Tb2FeSi2 (C2/m): theory against experiment

Volume. Calculations give 19.12 Å³/atom with DFT (PBE), 19.55 Å³/atom with DFT (r2SCAN) and 19.35 Å³/atom with r2SCAN+rVV10. Experiment gives 19.24 Å³/atom (diffraction).